In experiments on unstrained NbN (P63/mmc), the volume is 10.55 Å³/atom (diffraction). We ran DFT-r2SCAN on anti-NiAs-type niobium nitride (ε_[11-20] = +1.5%, uniaxial) and found that its atomic volume is 10.7 Å³/atom.
When LaFeIrSi2 (C2, monoclinic) is calculated with PET-OMat-S (machine-learned potential), the atomic volume is 17.1 Å³/atom.